{"formula": "rhombohedral Ag₃AuS₂", "sg": "R32, rhombohedral", "case": "(0001) surface, film 8.2 angstroms in thickness", "xc": "LDA", "specific surface energy [J/m²]": 0.91}
{"formula": "In3Ga3P2Sb4", "sg": "P2", "case": "Sn substituting for In (next to 4 Sb), 1 in 6", "xc": "PBE", "lattice constant a [Å]": 6.259, "unit-cell edge length b [Å]": 6.284, "unit-cell edge length c [Å]": 9.714, "average of the 4 shortest interatomic distances from the doping site [Å]": 2.846, "relative change in volume per atom [%]": 0.848}
{"formula": "cubic rubidium fluorosilicate", "sg": "Fm3̄m, cubic", "case": "H_F defect, 1/24 substitution", "xc": "r2SCAN", "lattice constant a [Å]": 8.380, "average distance from the dopant site to its nearest neighbor [Å]": 1.521, "relative change in volume per atom [%]": -0.159}
{"formula": "rhombohedral ordered Hf₀.₅Zr₀.₅NCl", "sg": "R3m, rhombohedral", "case": "freestanding sheet, 3 layers thick", "xc": "PBE+D3(BJ)", "ionisation energy [eV]": 6.55}
{"formula": "Heusler MnCo2Si", "sg": "Fm-3m", "case": "(110) surface, 5.9 Å film", "xc": "PBEsol", "near-Fermi-level density of states (DOS, window half-width ≈ 0.2 eV) [states/eV per atom]": 0.843, "degree of spin polarisation around EF [%]": 12.17, "highest spin moment of any atom [μB]": 3.315}
{"formula": "rhombohedral indium monotelluride", "sg": "R3m, rhombohedral", "case": "freestanding sheet, 1-layer", "xc": "revPBE+D3(BJ)", "calculated minimum direct energy gap [eV]": 1.768, "experiment": "InTe (P63/mmc): band gap = 2.1 eV (film, 1 layer, scanning tunnelling spectroscopy)"}
{"formula": "rhombohedral ordered SnS₀.₅Se₀.₅", "sg": "R3̄m, rhombohedral", "case": "(112̄0) surface, film 4.1 angstroms in thickness", "xc": "PBEsol", "ionisation energy [eV]": 4.86}
{"formula": "Hf3ZrMo2N6", "sg": "R3", "case": "Pb substituting for Zr, 1 in 4", "xc": "PET-MAD-S 1.6 (machine-learned potential)", "ΔE_sub [eV]": 5.95}
{"formula": "SnGe", "sg": "F-43m", "case": "(110) surface, 11.0 Å film, hydrogen-capped", "xc": "PBE", "ionisation energy [eV]": 4.47}
{"formula": "trigonal Ga₄Al₂As₅Sb", "sg": "P3m1, trigonal", "case": "Ge_As defect (site 2 of 5), 1/15 substitution", "xc": "PBE", "remark": "doubtful", "ΔE_sub [eV]": 1.28}
{"formula": "trigonal ordered WS₁.₇₅Se₀.₂₅", "sg": "P3m1, trigonal", "case": "Fe_W defect (site 1 of 4), 1/16 substitution", "xc": "PET-OMat-S+D3(BJ) (machine-learned potential)", "ΔE_sub [eV]": 2.32}
{"formula": "rhombohedral GST124", "sg": "R3m, rhombohedral", "case": "freestanding sheet, 1-layer", "xc": "rev-vdW-DF2", "remark": "doubtful", "EA [eV]": 4.93}
{"formula": "rhombohedral WRu", "sg": "R3̄m, rhombohedral", "xc": "PBE", "near-Fermi-level density of states (DOS, window half-width ≈ 0.2 eV) [states/eV per atom]": 0.921, "mean Fermi velocity ⟨vF⟩ [10⁵ m/s]": 5.685}
{"formula": "rhombohedral ThFe₃", "sg": "R3̄m, rhombohedral", "xc": "r2SCAN", "near-Fermi-level density of states (DOS, window half-width ≈ 0.4 eV) [states/eV per atom]": 0.856, "degree of spin polarisation around EF [%]": -44.61, "highest spin moment of any atom [μB]": 2.548}
{"formula": "trigonal InGa₂Sb₃", "sg": "P3m1, trigonal", "case": "(112̄0) surface, film 6.6 angstroms in thickness", "xc": "PBEsol", "EA [eV]": 4.60}
{"formula": "tetragonal Cu₃Au₅", "sg": "I4/mmm, tetragonal", "case": "Au_Cu⁰ defect (next to 8 Au and 4 Cu), Au-rich limit, 32-atom supercell", "xc": "PW91", "remark": "doubtful: it includes the strain energy of another functional's geometry", "defect formation energy [eV]": 0.36}
{"formula": "orthorhombic ordered Al₀.₅Ga₀.₅P₀.₅As₀.₅", "sg": "Pmc2₁, orthorhombic", "case": "(0 1 0) surface, film 20.4 angstroms in thickness", "xc": "PET-MAD-S 1.6 (machine-learned potential)", "specific surface energy [J/m²]": 0.66}
{"formula": "monoclinic silicon dioxide", "sg": "Cc, monoclinic", "xc": "non-SCC DFTB (tight binding)", "cell volume per atom [Å³ per atom]": 14.3, "experiment": "volume = 14.65 Å³/atom (diffraction)"}
{"formula": "trigonal nickel gallium sulfide", "sg": "P3̄m1, trigonal", "case": "freestanding sheet, 2 layers thick", "xc": "PBE+D3(BJ)", "remark": "not the ground state", "highest spin moment of any atom [μB]": 1.276}
{"formula": "BiSbSe2Te", "sg": "R3m", "case": "sheet, 1 layer", "xc": "revPBE+D3(BJ)", "formation energy per atom [eV/atom]": -0.14}
{"formula": "trigonal Ge₂PbC₃", "sg": "P3m1, trigonal", "case": "freestanding sheet, 1-layer", "xc": "PET-MAD-S 1.6 (machine-learned potential)", "remark": "doubtful: it includes the strain energy of another functional's geometry", "formation energy per atom [eV/atom]": 0.98}
{"formula": "cubic ScLiSn", "sg": "F4̄3m, cubic", "case": "Pb_Li defect, 1/8 substitution", "xc": "PBE", "lattice constant a [Å]": 6.423, "average of the 8 shortest interatomic distances from the doping site [Å]": 3.003, "relative change in volume per atom [%]": 4.577}
{"formula": "wurtzite magnesium telluride", "sg": "P6₃mc, hexagonal", "xc": "HSE06", "calculated band gap [eV]": 3.24, "experiment": "band gap = 3.49 eV (β, wurtzite, direct)"}
{"formula": "monoclinic CdMnCl₄", "sg": "C2/m, monoclinic", "xc": "rev-vdW-DF2", "magnetization M [μB/atom]": 0.83}
{"formula": "β-gallium(II) sulfide", "sg": "P6₃/mmc, hexagonal", "xc": "r2SCAN+D3(BJ)", "hole effective mass (harmonic mean over directions) [m₀]": 0.486}
{"formula": "PdAuSn2", "case": "(10-10) film, about 15 Å thick, with Bi for the outermost Sn", "xc": "PBEsol", "work function [eV]": 4.23}
{"formula": "Si2CGe", "sg": "P3m1", "case": "(11-20) surface, 3.5 Å film", "xc": "PBE+D3(BJ)", "remark": "doubtful: the gap is so narrow that the bands may be crossed or inverted", "calculated band gap [eV]": 0.05}
{"formula": "monoclinic ordered BaZr₀.₅Ti₀.₅O₃", "sg": "Cm, monoclinic", "case": "V_O⁰ defect (next to 1 Ti), 30-atom supercell, elemental reference states", "xc": "PBEsol", "defect formation energy [eV]": 5.56}
{"formula": "Ta2Nb2AsP3", "sg": "C2", "xc": "optB86b-vdW", "near-Fermi-level density of states (DOS, window half-width ≈ 0.4 eV) [states/eV per atom]": 0.217}
{"formula": "HfZrSi2O8", "sg": "Cm", "case": "V substituting for Si (site 2 of 2), 25% V", "xc": "HSE06", "remark": "doubtful", "calculated width of the largest electronic gap close to EF [eV]": 3.310}
{"formula": "double perovskite Cs2AgInF6", "sg": "Fm-3m", "case": "(110) surface, 9.6 Å film", "xc": "PBE+D3", "EA [eV]": 3.53}
{"formula": "rhombohedral caesium hexafluorobromate", "sg": "R3̄, rhombohedral", "case": "(112̄0) surface, film 11.9 angstroms in thickness", "xc": "PBE+D3", "EA [eV]": 4.35}